Formula; Symmetry; Case; experiment; Functional; Remark; Highest-frequency Γ mode without LO–TO splitting [1/cm]
cubic calcium chloride (CaCl2); Fm-3m; +3.38% shear strain between [110] and [001]; -; PW91; without LO-TO splitting; 188
SnSe2; -; sheet; -; PET-OMAD-S (machine-learned potential); without LO-TO splitting; 256
titanium nitride (TiN); -; +4.5% shear strain between [001] and [110]; -; PBE; without LO-TO splitting; 512
rhombohedral PtAgCu3; R3m; -; -; EAM (force field); without LO-TO splitting; 239
orthorhombic TiCoNi2Al2; Amm2; -; -; PET-OMat-S (machine-learned potential); without LO-TO splitting; 386
WC-type niobium nitride; -; -3.6% biaxial strain in the (10-10) plane; -; PET-OMat-S (machine-learned potential); without LO-TO splitting; 615
orthorhombic hafnium germanate (HfGeO4); Cmmm; -; -; PBE; without LO-TO splitting; 763
monoclinic Ag2CoSn; Pm; -; -; SevenNet-0 (machine-learned potential); "doubtful: it relaxed to a cell whose proportions differ from the given one's by over 8%; without LO-TO splitting"; 186
β-quartz silica; -; +1.5% biaxial strain in the (0001) plane; unstrained SiO2 (rutile (stishovite), P42/mnm): highest zone-centre phonon = 967 cm⁻¹ (Raman scattering); non-SCC DFTB (tight binding); without LO-TO splitting; 1197
tetragonal ordered LiCl0.8Br0.2; I4/mmm; at 4 GPa; LiCl0.8Br0.2 (alloy, Fm-3m): highest zone-centre phonon = 189 cm⁻¹ (film, 295 K, far-infrared transmission minimum); r2SCAN+rVV10; without LO-TO splitting; 409
trigonal Ba2TiNbS6; P-3m1; -; -; SevenNet-0 (machine-learned potential); without LO-TO splitting; 353
cristobalite-type BPO4; I-4; -; -; r2SCAN; without LO-TO splitting; 1128
lonsdaleite germanium; -; +2.4% uniaxial strain along [11-20], other dimensions held; unstrained Ge (4-layer polytype, P63/mmc): highest zone-centre phonon = 299 cm⁻¹ (powder, Raman); GFN1-xTB (tight binding); without LO-TO splitting; 222
Ca2ZrSnO6; P4/mmm; -; -; PBEsol; without LO-TO splitting; 817
SnGe2O6; C2/c; -; -; PBEsol; without LO-TO splitting; 941
hexagonal ruthenium aluminide (RuAl); P-6m2; -; -; SevenNet-l3i5 (machine-learned potential); without LO-TO splitting; 369